DFT results

Calculations on ordered Cd0.5Zn0.5Se0.25Te0.75 in Pm with r2SCANh yield a calculated max. energy gap near E_F of 1.780 eV and a calculated ε(lowest unoccupied) − ε(highest occupied) of 1.780 eV. Calculations on a Pb dopant on a Bi site in MoBiF6 in R-3 (site fraction 1/4) with DD-RSH-CAM yield a calculated max. energy gap near E_F of 3.526 eV, a calculated ε(lowest unoccupied) − ε(highest occupied) of 0.000 eV, a net μ_spin per cell of 11 μ_B and a maximum atom-resolved spin moment of 2.681 μ_B. In the lab, ZnSnO3 (R-3) shows a band gap of 3.7 eV (powder, optical absorption). With HSE06, we obtain for ilmenite-type zinc metastannate in R-3 a calculated max. energy gap near E_F of 3.421 eV and a calculated ε(lowest unoccupied) − ε(highest occupied) of 3.421 eV. Calculations on P substituting for Te in SbTeBr in C2/m (1 in 12) with HSE06+D3(BJ) yield a calculated max. energy gap near E_F of 1.117 eV and a calculated ε(lowest unoccupied) − ε(highest occupied) of 0.000 eV. With DD-PBE0, we obtain for a Sb dopant on a Bi site in mullite-type Bi2Al4O9 (site fraction 1/4) a calculated max. energy gap near E_F of 4.781 eV and a calculated ε(lowest unoccupied) − ε(highest occupied) of 4.781 eV. Calculations on ordered Sn0.5Ge0.5SSe in P3m1 with TASK yield a calculated max. energy gap near E_F of 0.723 eV and a calculated ε(lowest unoccupied) − ε(highest occupied) of 0.723 eV. Calculations on a Ge dopant on a Si site in BeSiSb2 in I-42d (25% Ge substitution) with LAK yield a calculated max. energy gap near E_F of 0.561 eV and a calculated ε(lowest unoccupied) − ε(highest occupied) of 0.561 eV. With PBE0, we obtain for a neutral As-on-P antisite (site 2 of 2) in In6P2AsSb3 in Pmm2 (24-atom cell) a calculated max. energy gap near E_F of 0.777 eV and a calculated ε(lowest unoccupied) − ε(highest occupied) of 0.777 eV. Calculations on an Ag dopant on a Cd site in CsMg2Cd2As3 in Pmmm (site fraction 1/8) with HSE06 yield a calculated max. energy gap near E_F of 1.312 eV and a calculated ε(lowest unoccupied) − ε(highest occupied) of 0.000 eV. When undoped CdSiP2 (I-42d) is measured, the band gap is 2.2 eV. With HISS, we obtain for a Zn dopant on a Cd site in chalcopyrite cadmium silicon phosphide (25% Zn substitution) a calculated max. energy gap near E_F of 2.292 eV and a calculated ε(lowest unoccupied) − ε(highest occupied) of 2.292 eV. Experimentally, undoped BeS (F-43m) has a band gap of 5.5 eV. With DD-r2SCANH, we obtain for a Mn dopant on a Be site in zinc blende beryllium sulfide (site fraction 1/27) a calculated max. energy gap near E_F of 4.189 eV, a calculated ε(lowest unoccupied) − ε(highest occupied) of 4.189 eV, a net μ_spin per cell of 5 μ_B and a maximum atom-resolved spin moment of 4.323 μ_B. When undoped LiTaO3 (R3c) is measured, the band gap is 4.7 eV. Calculations on a Pb dopant on a Ta site in ferroelectric lithium tantalate in R3c (site fraction 1/8) with B3PW91 yield a calculated max. energy gap near E_F of 3.459 eV, a calculated ε(lowest unoccupied) − ε(highest occupied) of 0.000 eV, a net μ_spin per cell of 1 μ_B and a maximum atom-resolved spin moment of 0.162 μ_B. With r2SCAN, we obtain for a neutral Te vacancy (site 1 of 6) in Mg2Zn5STe6 in R3m (42-atom cell) a calculated max. energy gap near E_F of 1.177 eV and a calculated ε(lowest unoccupied) − ε(highest occupied) of 1.177 eV. Experimentally, undoped MgGeO3 (Pbca) has an optical gap of 5.68 eV (polycrystal, 295 K, diffuse reflectance). With B1WC, we obtain for a Mo dopant on a Mg site in post-perovskite magnesium metagermanate (site fraction 1/6) (remark: doubtful: the moment doesn't fit the electron count, so bands are partly filled on this k-mesh) a calculated max. energy gap near E_F of 2.740 eV, a calculated ε(lowest unoccupied) − ε(highest occupied) of 0.000 eV, a net μ_spin per cell of 2.25 μ_B and a maximum atom-resolved spin moment of 1.907 μ_B. With HSE06, we obtain for a Ga dopant on a Si site in a sheet of silicon disulfide (6.25% Ga substitution) (remark: doubtful: the run may have ended in a false, metastable or unconverged electronic or spin state) a calculated max. energy gap near E_F of 1.781 eV and a maximum atom-resolved spin moment of 0.074 μ_B. Calculations on CsNaTiO3 in Cmcm with DD-r2SCANH yield a calculated max. energy gap near E_F of 6.760 eV and a calculated ε(lowest unoccupied) − ε(highest occupied) of 6.760 eV.